Simulation summary

Task: estimate the r2SCAN result for Pd5ZnSe [P4/mmm] (remark: without LO-TO splitting).
Answer: highest zone-center phonon 219 cm-1

In the lab, CsBr (Pm-3m) shows a highest zone-centre phonon of 76.39 cm⁻¹ (measured phonon dispersion).
Q: What does r2SCAN+rVV10 give for CsCl-type cesium bromide (remark: without LO-TO splitting)?
A: The highest zone-center phonon is 79 cm-1.

Q: What does r2SCAN give for SrAl2O4 [C2] (remark: without LO-TO splitting)?
A: The highest zone-center phonon is 923 cm-1.

Task: estimate the r2SCAN result for BaNiN3 [C2/m] (remark: without LO-TO splitting).
Answer: highest zone-center phonon 2003 cm-1

Q: What does r2SCAN+U give for ZnVSiO5 [P-1] (remark: without LO-TO splitting)?
A: The highest zone-center phonon is 1000 cm-1.

Task: estimate the r2SCAN+rVV10 result for PtPS [Pbcn] (remark: has imaginary modes; without LO-TO splitting).
Answer: highest zone-center phonon 510 cm-1

Q: What does r2SCAN+rVV10 give for CsPaCl5 [C2/c] (remark: has imaginary modes; without LO-TO splitting)?
A: The highest zone-center phonon is 320 cm-1.

Task: estimate the r2SCAN+U result for NaCaFeAmO6 [F-43m] (remark: has imaginary modes; without LO-TO splitting).
Answer: highest zone-center phonon 699 cm-1

Task: estimate the r2SCAN result for KNaEuTaO5 [P4/nmm] (remark: without LO-TO splitting).
Answer: highest zone-center phonon 817 cm-1

Q: What does r2SCAN give for ditungsten boride [I4/mcm] (remark: has imaginary modes; without LO-TO splitting)?
A: The highest zone-center phonon is 589 cm-1.

Q: What does r2SCAN give for La2PdPtO6 [C2/m] (remark: has imaginary modes; without LO-TO splitting)?
A: The highest zone-center phonon is 653 cm-1.

Q: What does r2SCAN+rVV10 give for K2BiInI6 [R3] (remark: without LO-TO splitting)?
A: The highest zone-center phonon is 110 cm-1.

Q: What does r2SCAN+rVV10 give for C8H6O5Zn [C2/c] (remark: without LO-TO splitting)?
A: The highest zone-center phonon is 3330 cm-1.

Task: estimate the r2SCAN result for ZnPtF6 [R-3] (remark: without LO-TO splitting).
Answer: highest zone-center phonon 618 cm-1

In the lab, Nd2CuO4 (tetragonal T' structure, I4/mmm) shows a highest zone-centre phonon of 511 cm⁻¹ (single crystal, infrared reflectivity).
Q: What does r2SCAN give for neodymium cuprate [Cmce] (remark: without LO-TO splitting)?
A: The highest zone-center phonon is 689 cm-1.

Q: What does r2SCAN+rVV10 give for copper(II) iodate [P21/m] (remark: without LO-TO splitting)?
A: The highest zone-center phonon is 818 cm-1.

Task: estimate the r2SCAN result for BaGaSnH [P3m1] (remark: without LO-TO splitting).
Answer: highest zone-center phonon 1228 cm-1

Q: What does r2SCAN give for CuScOS [R-3m] (remark: without LO-TO splitting)?
A: The highest zone-center phonon is 514 cm-1.

Q: What does r2SCAN+rVV10 give for CaPS4 [P-1] (remark: without LO-TO splitting)?
A: The highest zone-center phonon is 626 cm-1.

Q: What does r2SCAN+rVV10 give for potassium triselenide [Cmc21] (remark: without LO-TO splitting)?
A: The highest zone-center phonon is 250 cm-1.

Task: estimate the r2SCAN result for InBS2 [R-3m] (remark: without LO-TO splitting).
Answer: highest zone-center phonon 741 cm-1

Task: estimate the r2SCAN result for Sr2Ge3O8 [C2/m] (remark: without LO-TO splitting).
Answer: highest zone-center phonon 711 cm-1

Q: What does r2SCAN give for Ba2LaCu5S6 [C2/m] (remark: without LO-TO splitting)?
A: The highest zone-center phonon is 374 cm-1.

Task: estimate the r2SCAN result for BiAl(PO4)2 [C2/m] (remark: has imaginary modes; without LO-TO splitting).
Answer: highest zone-center phonon 1211 cm-1

Q: What does r2SCAN+rVV10 give for Ag3SF6 [Cmc21] (remark: without LO-TO splitting)?
A: The highest zone-center phonon is 818 cm-1.

Q: What does r2SCAN give for Ca4TiN4 [P-1] (remark: without LO-TO splitting)?
A: The highest zone-center phonon is 717 cm-1.

Task: estimate the r2SCAN result for CuAlTeSe [I212121] (remark: without LO-TO splitting).
Answer: highest zone-center phonon 340 cm-1

Q: What does r2SCAN+rVV10 give for rubidium cadmium chloride [Pnma] (remark: without LO-TO splitting)?
A: The highest zone-center phonon is 258 cm-1.

Q: What does r2SCAN+U give for Mg6ZnMnO8 [P4/mmm] (remark: without LO-TO splitting)?
A: The highest zone-center phonon is 617 cm-1.

Q: What does r2SCAN give for Ba3ZnRuIrO9 [P-3m1] (remark: has imaginary modes; without LO-TO splitting)?
A: The highest zone-center phonon is 756 cm-1.

Task: estimate the r2SCAN result for Cs4KLiGa2F12 [R-3m] (remark: without LO-TO splitting).
Answer: highest zone-center phonon 566 cm-1

Q: What does r2SCAN give for lutetium niobate [P2/c] (remark: without LO-TO splitting)?
A: The highest zone-center phonon is 807 cm-1.